Formula	Symmetry	Method	Volume [Å³ per atom]	lab value
Rb2TeBr3Cl3	Fmm2	DFT-LDA	29.2	-
thortveitite-type scandium disilicate	-	GGA-PBEsol	11.5	volume = 11.47 Å³/atom (diffraction)
MgO (magnesium oxide)	-	PBE+D3(BJ)	9.5	volume = 9.34 Å³/atom (300 K, diffraction)
ordered PtCuTe0.5S1.5	I4/mmm	r²SCAN	16.7	-
2H-AuAlO2	P6_3/mmc	MACE-MPA-0 (machine-learned potential)	11.5	-
Si8GeC7	Pm	GGA-PBE	12.1	-
Li2GeWO6	R-3	GGA-PBE	9.8	-
RbBiO3	Pm-3m	revPBE	16.6	-
Bi2SSeTe	R3m	PET-OMAD-S+D3(BJ) (machine-learned potential)	27.3	-
TaTi3C4	C2/m	SevenNet-l3i5 (machine-learned potential)	10.5	-
La2HgCuSb4	P-4m2	GGA-PBE	26.7	-
BiSb (bismuth antimonide)	P2_1/m	PET-MAD-S 1.6 (machine-learned potential)	34.4	-
Ta3Nb3HgSn	R3	GGA-PBE	18.7	-
Sn2GeSi	R3m	GGA-PBEsol	27.7	-
ordered Sc0.6Al0.3Ga0.1N	Amm2	r²SCAN	10.4	-
YAgTe2	P-42_1m	GGA-PBEsol	28.2	-